PET-OMAD-S (machine-learned potential) predicts that NaLiNb2O6 (R3) (-1% biaxial strain in the (10-10) plane) has an average volume per atom of 11.2 Å^3/atom.
PET-MAD-S 1.6 (machine-learned potential) gives LiCaTl2 (F-43m, #216) an average volume per atom of 25.3 Å^3/atom.
PET-OMAD-S+D3(BJ) (machine-learned potential) gives Ga4Se3S (P3m1) an average volume per atom of 22.1 Å^3/atom.
PBE+D3(BJ) gives Ga2SeS (P3m1, #156) (P3m1 ordered phase, 0% dissimilar pairs) an average volume per atom of 23.1 Å^3/atom.
GGA-PBE predicts that FePt2Ni (P4/mmm, #123) (uniaxial [001] strain of +1.2%) has an average volume per atom of 13.8 Å^3/atom.
GGA-PBEsol predicts that CuMnSb (I-4m2) (+2% uniaxial strain along [110]) has an average volume per atom of 17.9 Å^3/atom.
SevenNet-0 (machine-learned potential) predicts that NaLa2FeO6 (R-3, #148) (-1% biaxial strain parallel to (11-20)) has an average volume per atom of 12.8 Å^3/atom.
LDA gives hafnium tetrachloride (HfCl4) (P2/c, #13) an average volume per atom of 24.6 Å^3/atom. In the lab, it shows a volume of 27.35 Å³/atom (diffraction).
PET-OMat-S (machine-learned potential) gives Fe9PtNi2 (P4/mmm, #123) an average volume per atom of 12.1 Å^3/atom.
GGA-PBEsol predicts that CuGaSn2O6 (R3, #146) has an average volume per atom of 11.4 Å^3/atom.
r²SCAN gives rock-salt sodium bromide (Fm-3m, #225) an average volume per atom of 26.2 Å^3/atom. Experiment gives it a volume of 26.64 Å³/atom (diffraction).
PET-OMat-S (machine-learned potential) predicts that HfTiNbN3 (I4mm) has an average volume per atom of 10.9 Å^3/atom.
GGA-PBEsol predicts that zirconia (ZrO2) (Pca21, #29) (-0.5% biaxial strain parallel to (001)) has an average volume per atom of 11.2 Å^3/atom. Experimentally, unstrained ZrO2 (Pca21) has a volume of 11.28 Å³/atom (diffraction).
MACE-MPA-0 (machine-learned potential) predicts that Sr2BiNbO6 (P4/mmm, #123) has an average volume per atom of 15.6 Å^3/atom.
GGA-PBE predicts that CuAu-I ordered InGaAs2 (P-4m2, #115) has an average volume per atom of 26.6 Å^3/atom.
PET-OMat-S (machine-learned potential) gives Tl6SiGeF14 (Cmmm, #65) (+2.4% biaxial strain parallel to (100)) an average volume per atom of 18.5 Å^3/atom.
GGA-PBEsol gives Zr2Ti2CrN5 (Immm) (+3% uniaxial strain along [100]) an average volume per atom of 10.5 Å^3/atom.
r²SCAN predicts that TaNbAl10 (P312, #149) (+2.25% biaxial strain parallel to (0001)) has an average volume per atom of 16.4 Å^3/atom.
GGA-PBEsol gives W4RuNi (R-3m) an average volume per atom of 16.5 Å^3/atom.
LDA predicts that Li2SbPO6 (R-3, #148) has an average volume per atom of 8.6 Å^3/atom.
r²SCAN gives ScLuAl2O6 (I-42m, #121) an average volume per atom of 9.6 Å^3/atom.
GGA-PBE gives CoFe (C2/m, #12) an average volume per atom of 11.4 Å^3/atom. As measured, CoFe (Pm-3m) has a volume of 11.66 Å³/atom (diffraction).
GGA-PBEsol predicts that Li2TaNbO6 (R-3, #148) (+1.2% biaxial strain parallel to (0001)) has an average volume per atom of 10.7 Å^3/atom.
r²SCAN predicts that hafnium oxide (HfO2) (P6222, #180) has an average volume per atom of 24.3 Å^3/atom. In experiments on HfO2 (P21/c), the volume is 11.53 Å³/atom (diffraction).